{"compound": "3C-SiC", "system": "at a pressure of 6 GPa", "method": "B3PW91", "computed Eg (direct) [eV]": 6.228, "observed": "SiC (3C, F-43m) at ambient pressure: smallest direct gap = 6.0 eV (298 K)"}
{"compound": "InGaN2", "space_group": "P3m1", "method": "GLLB-SC", "computed Eg (direct) [eV]": 0.919, "observed": "In0.5Ga0.5N (alloy, wurtzite, P63mc): band gap = 1.75 eV (film, 295 K, optical absorption)"}
{"compound": "NiO2", "system": "sheet, +3% biaxial strain in its plane", "method": "PBEsol", "computed Eg (direct) [eV]": 1.451}
{"compound": "Zr3Si3N8", "space_group": "R-3m", "method": "HSE06@PBE", "computed Eg (direct) [eV]": 2.910}
{"compound": "Li2ZrWO6", "space_group": "No. 146", "method": "mBJ", "computed Eg (direct) [eV]": 4.192}
{"compound": "CdHg2S3", "space_group": "No. 5", "method": "PBE0@PBE", "computed Eg (direct) [eV]": 2.803}
{"compound": "Mg2BeZn3Te6", "space_group": "P3m1", "method": "HSE06@PBE", "computed Eg (direct) [eV]": 2.418}
{"compound": "NaLaZr2O6", "space_group": "Imm2", "system": "+2% uniaxial strain along [010], other dimensions held", "method": "HSE06@PBE", "computed Eg (direct) [eV]": 5.851}
{"compound": "Na3BN2", "space_group": "No. 14", "system": "(100) plane strained biaxially by +1.6%, remaining dimensions unchanged", "method": "HSE06@PBE", "computed Eg (direct) [eV]": 2.902}
{"compound": "zinc-blende CdS", "space_group": "F-43m", "system": "+3% biaxial strain in the (001) plane", "method": "GW (G₀W₀@PBE)", "computed Eg (direct) [eV]": 1.605, "observed": "unstrained CdS (zincblende, F-43m): band gap = 2.37 eV"}
{"compound": "HfZr2TiO8", "space_group": "No. 3", "system": "sheared by +2.25% between the [010] and [001] axes", "method": "B3LYP", "computed Eg (direct) [eV]": 4.788}
{"compound": "Al8As7Sb", "space_group": "No. 6", "method": "HSE06@PBE", "computed Eg (direct) [eV]": 1.920}